Crystal	Space group	measured	Theory	Result
CaIr₂PSi	I4mm, #107	-	isotropic Eliashberg theory in PBEsol	T_c (isotropic Migdal–Eliashberg) 0.0 K
SSn	P2₁/m, #11	SSn (orthorhombic, Pnma): electron mass 0.45 m_e (density-of-states), hole mass 0.95 m_e (density-of-states)	r²SCAN	electron DOS mass 0.29 m₀; lightest principal electron mass 0.18 m₀; electron effective mass in the heaviest direction 0.21 m₀; energy of the next band above the CBM at the same k-point, relative to the CBM 0.53 eV; density of states effective mass of holes m_dh 0.54 m₀; hole effective mass in the lightest direction 0.10 m₀
NbO₂	P2₁/c, #14	NbO2 (I41/a): density 5.9 g/cm³ (single crystal, 293 K); NbO2 (tetragonal, I41/a): cohesive energy 6.9272 eV per atom (0 K)	r2SCAN+rVV10	theoretical density 5.94 g/cm3; energy above the lowest-energy combination of other phases -44 meV per atom; atomization energy per atom 7.00 eV atom⁻¹
ordered Ba₀.₅Sr₀.₅Tl₃	P4/mmm, #123	-	GGA-PBE	magnetic moment 0.00 μB per atom
W2ReAlSi5	I4mm	-	time-dependent LDA	position of the main maximum of −Im(1/ε) in TD-DFT 21.9 eV
BePdSi₃	P3m1, #156	-	r²SCAN	theoretical density 3.89 g/cm3; energy above the lowest-energy combination of other phases 231 meV per atom; atomization energy per atom 4.39 eV atom⁻¹; density of states at the Fermi level 0.34 per eV per atom
AlC₂SiTi₄	P6̄m2, #187	-	r²SCAN	energy above the lowest-energy combination of other phases 34 meV per atom; density of states at the Fermi level 0.37 per eV per atom
AlCs₂F₆Rb	Fm3̄m, #225	-	a learned potential, Reuss's bound at 300 K, on a structure that the potential relaxed and DFT didn't	Reuss-averaged bulk modulus B_R at 300 K (ML potential) 37.6 GPa
Li₁₃Pb₃	R3̄m, #166	-	r²SCAN	atomic volume 19.0 Å3/atom
BiCeIO₆	Pca2₁, #29	-	HSE	computed bandgap 2.81 eV
BrHg₂	C2/m, #12	-	r2SCAN+D4	theoretical density 8.12 g/cm3
Cu4Be3Al	Im-3m	-	r²SCAN	smallest principal plasma frequency ħω_p 8.80 eV; solar absorptivity of a planar surface 18 %; plasmonic figure of merit −ε′/ε″ at 800 nm 9.95; R(800 nm) 96 %; daylight transmittance at a film thickness of 10 nm 76 %
MoO₆Sb₂	Fmm2, #42	-	r2SCAN+rVV10	magnetic moment 0.00 μB per atom
Be₃PdS₄	P4₂/mmc, #131	-	r²SCAN	atomic volume 15.5 Å3/atom
BiLaNi	F4̄3m, #216	-	r2SCAN+rVV10	E_f -0.76 eV atom⁻¹
Ba8HfSn7O24	Pm-3m	-	r²SCAN	magnetic moment 0.00 μB per atom
CsO₂Sb	C2/c, #15	-	r²SCAN	atomic volume 24.2 Å3/atom
Na₂Sb₂Sn	I4̄2d, #122	-	r²SCAN	magnetic moment 0.00 μB per atom
ordered LiI₀.₅Br₀.₅	P4mm, #99	-	r2SCAN+D4	atomic volume 27.1 Å3/atom
O₃TiTl₂	Pnma, #62	-	HSE	computed bandgap 2.86 eV
GeNNaSe	Pca2₁, #29	-	r2SCAN+rVV10	magnetic moment 0.00 μB per atom
Sr3Nd2Al2O9	I4/mmm	-	r2SCAN+rVV10	E_f -3.42 eV atom⁻¹
AlCu₂Li	Fm3̄m, #225	-	GGA-PBEsol	Allen–Dynes logarithmic average frequency 17.8 meV; electron–phonon coupling constant times mean square phonon energy 184 meV²
AuGeSc	P6₃mc, #186	-	phonons alone in PBEsol, at 300 K	electron mean free path at 300 K 48.7 nm
PPd	P6₃/mmc, #194	-	r²SCAN	E_f -0.27 eV atom⁻¹
B₂O₁₀P₂Th	Cc, #9	-	r²SCAN	theoretical density 3.55 g/cm3; energy above the lowest-energy combination of other phases 54 meV per atom; atomization energy per atom 6.37 eV atom⁻¹
Ruddlesden-Popper O₄Sr₂Ti	-	-	r²SCAN	computed direct band gap 2.60 eV
O₄SnZn₂	P4₁22, #91	-	r²SCAN	computed bandgap 2.01 eV
ThZn₄	I4/mmm, #139	volume 18.87 Å³/atom (diffraction)	r²SCAN	atomic volume 18.5 Å3/atom
GaLiMg	P6₃/mmc, #194	-	r²SCAN	solar absorptivity of a planar surface 21 %; plasmonic figure of merit −ε′/ε″ at 350 nm 0.84; R(350 nm) 61 %; daylight transmittance at a film thickness of 10 nm 28 %; ΔR between polarizations at 350 nm 14 points; second-largest principal plasma energy ħω_p as a fraction of the largest 0.89
Cl₄Cs₂Sr	I4̄2d, #122	-	r2SCAN+rVV10	atomic volume 32.4 Å3/atom
ILaO	R3̄m, #166	ILaO (P4/nmm): optical gap 4.82 eV (powder, diffuse reflectance edge)	HSE	computed direct band gap 3.70 eV